| Crystal | Symmetry | Case | expt. | Functional | Remark | Volume [Å3/atom] |
|---|---|---|---|---|---|---|
| Ba<sub>2</sub>O<sub>6</sub>TiZr | Fm-3m | - | - | DFT (PBE) | - | 14.0 |
| AuLa<sub>4</sub>LiO<sub>8</sub> | Cmmm | - | volume = 14.80 Å³/atom (diffraction) | r²SCAN+D3(BJ) | - | 14.5 |
| MoO<sub>8</sub>TaV | Cm | - | - | DFT (PBEsol) | - | 13.2 |
| NiAs-type PtSn | P63/mmc | - | volume = 19.81 Å³/atom (diffraction) | r2SCAN meta-GGA | - | 20.4 |
| MoN<sub>5</sub>NbTi<sub>3</sub> | I4mm | - | - | LAK | - | 10.2 |
| ErPt<sub>5</sub> | P6/mmm | uniaxial strain ∥ [11-20]: -2.4% | - | MACE-MPA-0 (machine-learned potential) | - | 18.2 |
| delta-molybdenum mononitride | P6<sub>3</sub>mc | uniaxial strain ∥ [0001]: +1% | unstrained MoN (P63mc): volume = 10.01 Å³/atom (diffraction) | DFT (PBE) | - | 10.1 |
| rock-salt titanium(III) nitride | Fm-3m | uniaxial strain ∥ [111]: +0.5% | unstrained TiN (Fm-3m): volume = 9.49 Å³/atom (diffraction) | GFN1-xTB (tight binding) | - | 9.2 |
| Hf<sub>3</sub>O<sub>8</sub>Zr | P-4m2 | uniaxial strain ∥ [100]: +1% | - | PET-OMat-S+D3(BJ) (machine-learned potential) | - | 11.1 |
| FeNiP | Pm | (010) biaxial strain, ε = +1% | - | DFT (PBE) | - | 11.2 |
| LiMg<sub>2</sub>Pt | Fm-3m | - | - | DFT (PBE) | - | 16.6 |
| AlAu<sub>2</sub>InSb<sub>4</sub> | P222 | - | - | DFT (PBEsol) | - | 23.4 |
| face-centered cubic elemental thallium | - | - | Tl (P63/mmc): volume = 28.04 Å³/atom (5 K, diffraction) | LAK | - | 35.2 |
| Al<sub>5</sub>BN<sub>3</sub>Sb<sub>3</sub> | Cm | P = 3 GPa | - | DFT (PBEsol) | - | 15.7 |
| HgN<sub>2</sub>Si | P3m1 | (11-20) biaxial strain, ε = -1.2% | - | DFT (PBE) | - | 12.5 |
| hexagonal zinc monoselenide | - | uniaxial strain ∥ [0001]: -0.5% | unstrained ZnSe (P63mc): volume = 22.39 Å³/atom (diffraction) | DFT (PBE) | - | 23.4 |
| NbP<sub>2</sub>Ta | P-6m2 | P = 16 GPa | - | r2SCAN meta-GGA | - | 14.8 |
| MnWCoNi | Fmmm | +0.75% biaxial strain in the (001) plane | - | PET-OMAD-S (machine-learned potential) | - | 11.6 |
| ScNiO3 | P4mm | at 1.5 GPa | - | SevenNet-l3i5 (machine-learned potential) | doubtful: it relaxed to a cell whose proportions differ from the given one's by over 8% | 10.8 |
| HfSe<sub>4</sub>Zr | P-3m1 | - | - | rev-vdW-DF2 | - | 25.0 |
| CsCl-type AuMg | - | - | volume = 17.31 Å³/atom (diffraction) | revPBE+D3(BJ) | - | 16.8 |
| N<sub>2</sub>PtTi | R-3m | - | - | DFT (PBE) | - | 10.7 |
| BeCd2HgTe4 | Pmm2 | - | - | DFT-LDA | - | 30.0 |
| Au<sub>2</sub>TlY | Fm-3m | P = 1.5 GPa | - | r2SCAN meta-GGA | - | 21.5 |